Calculated properties

Compound & Symmetry & System & Theory & Cell volume per atom [Å³/atom] & experiment \\
\hline
hexagonal As$_{2}$FeY$_{6}$ & P-62m & - & MACE-MPA-0 (machine-learned potential) & 24.4 & - \\
trigonal C$_{2}$Lu$_{3}$ & P-3m1 & - & OFR2 & 18.3 & - \\
rhombohedral Ge$_{6}$SSe$_{6}$Sn & R3m & - & PBEsol0 & 22.6 & - \\
orthorhombic Al$_{2}$Ga$_{3}$P$_{4}$Sb & Imm2 & (001)-plane biaxial strain: +3% & PBEsol & 22.4 & - \\
cubic CO$_{2}$ & Fm-3m & under 4 GPa pressure & BEEF-vdW & 7.6 & CO2 (Pa-3) at ambient pressure: volume = 14.82 Å³/atom (150 K, diffraction) \\
La4IrO7 & C2/m & at 6 GPa & r2SCAN & 14.8 & - \\
trigonal Al$_{2}$CoCu$_{3}$Hf$_{2}$ & P3m1 & -0.8% uniaxial strain parallel to [11-20] & r2SCAN & 14.7 & - \\
orthorhombic Li$_{2}$O$_{3}$Si & Cmc2$_{1}$ & +3.6% uniaxial strain parallel to [010] & LDA & 9.8 & unstrained Li2O3Si (Cmc21): volume = 9.83 Å³/atom (298 K, diffraction) \\
rhombohedral Pb$_{4}$Se$_{7}$Zn$_{3}$ & R3m & under 2 GPa pressure & PET-OMAD-S (machine-learned potential) & 22.9 & - \\
monoclinic Pd$_{3}$Rh & C2/m & - & r2SCAN & 14.7 & - \\
cubic Br$_{6}$SnTi & Fm-3m & - & PBEsol & 39.0 & - \\
trigonal Cs$_{2}$F$_{6}$Re & P-3m1 & (0001)-plane biaxial strain: +1.5% & CHGNet 0.3.0 (machine-learned potential) & 20.7 & - \\